Calculated properties

According to DFT (r2SCAN), In5B2P5As2 (Imm2) has a unit-cell edge length a of 3.861 Å, a b lattice parameter of 3.884 Å, a cell length c of 40.84 Å, a density of 4.883 g/cm^3 and a mean NN distance of 2.380 Å. According to DFT (PBEsol), Ag3PSe4 (Pmn2_1) has a formation energy per atom of -0.07 eV/atom. According to N12, ZnMoF6 (R-3) has a maximum site-projected spin moment of 1.663 μ_B. At the PET-OMAD-S (machine-learned potential) level, In2GaAlN4 (P3m1) shows a Voigt–Reuss–Hill shear modulus of 68.47 GPa, an aggregate Young's modulus Y (VRH) of 178.8 GPa, a stiffness matrix element C11 of 245.0 GPa, a stiffness matrix element C12 of 106.5 GPa, a stiffness matrix element C13 of 92.93 GPa and a stiffness matrix element C33 of 306.9 GPa. In the lab, C6H8N2O2 (P21/c) at ambient pressure shows a volume of 9.13 Å³/atom (100 K, diffraction). According to r2SCAN+D3(BJ), C6H8N2O2 (P2_1/c) (at 8 GPa) has a V/N of 6.7 Å3/atom. At the rVV10 level, C46H44N6S2 (P-1) shows a calculated band gap of 0.83 eV. According to rVV10, C18H18Br2N2O2 (P-1) (remark: without LO-TO splitting) has a maximum zone-center phonon frequency (no LO-TO splitting) of 3306 1/cm. According to hybrid DFT (HSE06), MnW3Co8 (P-4m2) (on the lattice of NbW3Co8) has a D(E) averaged from about 0.4 eV below to about 0.4 eV above EF of 0.406 states/eV per atom, a spin polarization around the Fermi energy of -34.25 % and a maximum site-projected spin moment of 4.093 μ_B. According to DFT (r2SCAN), MgAl10O16 (R3m) (+1.6% uniaxial strain along [1-100]) has an E(ε) − E(0) of 2.325 meV per atom and an applied uniaxial stress (σ > 0 for tension) of 5.262 GPa. At the rev-vdW-DF2 level, ScBr2I (C2/m) (-2.4% biaxial strain in the (001) plane) shows a V/N of 31.8 Å3/atom. According to hybrid DFT (HSE06), Mg2SnSiAs4 (I-4) (+1% biaxial strain in the (100) plane) has a cell length c of 11.45 Å, a density of 4.011 g/cm^3, a mean NN distance of 2.461 Å, a minimum first-shell distance around Mg of 2.608 Å, a distance from Mg to its farthest first-shell neighbor of 2.645 Å and a perpendicular strain ε⊥ along the (100) normal of -1.051 %. At the DFT (PBEsol) level, Cs2WCl4I2 (I4/mmm) shows a V/N of 32.8 Å3/atom.